crystal  space group  system  functional  remark  result  experimental value
ordered In0.5Al0.5As  R3m, rhombohedral  indium-site cadmium (site 2 of 2), 12.5% Cd doping  PBEsol  doubtful: the k-mesh, or the interpolation on it, may be too coarse  total magnetization of the cell 0.496 μB; maximum local spin moment 0.051 μB  -
Co1 Fe1 Sc1 Ta1  P4mm, tetragonal  (110) facet, d_slab = 4.3 Å  PBE  -  mean nearest-neighbour distance 2.439 Å; film thickness measured between the outermost atomic centers 2.429 Å; smallest interatomic separation 2.367 Å  -
zinc-blende CuBr  -  -  PET-OMAD-S+D3(BJ) (machine-learned potential)  -  bulk modulus K 61 GPa  bulk modulus = 38.7 GPa
As1 Ca1 Fe2 P1  I4mm, tetragonal  neutral phosphorus antisite on the arsenic site, 25-atom supercell  RPBE  -  DOS near EF (about ±0.4 eV) 0.531 states/eV per atom  -
Nb1 S2  I41/amd, tetragonal  -  r²SCAN  -  DOS near EF (about ±0.2 eV) 0.349 states/eV per atom  -
ordered AlP0.75As0.25  Pm, monoclinic  aluminum-site germanium (site 5 of 8), 6.25% Ge doping  PBEsol  -  calculated widest gap in the density of states around EF 1.272 eV; calculated energy separation between the highest filled and lowest empty states 0.000 eV  -
C1 N1 Nb2  Imma, orthorhombic  -  r²SCAN  -  DOS near EF (about ±0.4 eV) 0.347 states/eV per atom  -
Ge  -  -  PBEsol  -  volume per atom 23.2 Å3/atom  volume = 22.63 Å³/atom (298 K, diffraction)
Cu1 Ga1 S1 Se1  Cc, monoclinic  -  PET-OMAD-S (machine-learned potential)  -  volume per atom 19.8 Å3/atom  -
ordered Cs0.5Li0.5Br  P4/nmm, tetragonal  -  PBE  -  elastic tensor component C44 4.03 GPa; Hill-averaged Poisson ratio 0.335  -
Hf2SnS6  -  sheet  PBEsol  -  E_vac − E_CBM 5.47 eV  -
As1 In1 Pt5  P4/mmm, tetragonal  neutral platinum antisite on the arsenic site, 28-atom simulation cell, with respect to the elemental phases  SevenNet-l3i5 (machine-learned potential)  -  energy of formation 1.70 eV  -